Simulation summary

We ran r2SCAN on YCd4PO4 in P4/mmm and found that its volume is 16.4 Å3/atom. In the lab, unstrained BaTiO3 (Amm2) shows a volume of 12.85 Å³/atom (diffraction). We ran rigid-ion Morse (force field) on orthorhombic barium metatitanate ([010] axis strained uniaxially by +3%) (remark: doubtful) and found that its volume is 13.0 Å3/atom. When Al2 O6 Sr1 Ti1 in R32, #155 (under 3 GPa) is calculated with vdW-DF, the volume is 10.5 Å3/atom. When Al4 S2 Se1 Te1 in P3m1, #156 (under 6 GPa) is calculated with r2SCAN+D3(BJ), the volume is 21.7 Å3/atom. We ran rev-vdW-DF2 on Ca1 Cl4 Pb1 in P4/nmm, #129 and found that its volume is 26.3 Å3/atom. We ran PET-MAD-S 1.6 (machine-learned potential) on C9 Si6 Sn1 in P3m1, #156 and found that its volume is 10.6 Å3/atom. In the lab, unstrained Si (Fd-3m) shows a volume of 20.02 Å³/atom (298 K, diffraction). We ran MACE-MPA-0 (machine-learned potential) on β-tin elemental silicon ([110] axis strained uniaxially by +1.5%) and found that its volume is 15.3 Å3/atom. Experimentally, Fe3Ge (P63/mmc) has a volume of 12.21 Å³/atom (diffraction). We ran r2SCAN on Fe3Ge in Pm-3m and found that its volume is 12.3 Å3/atom.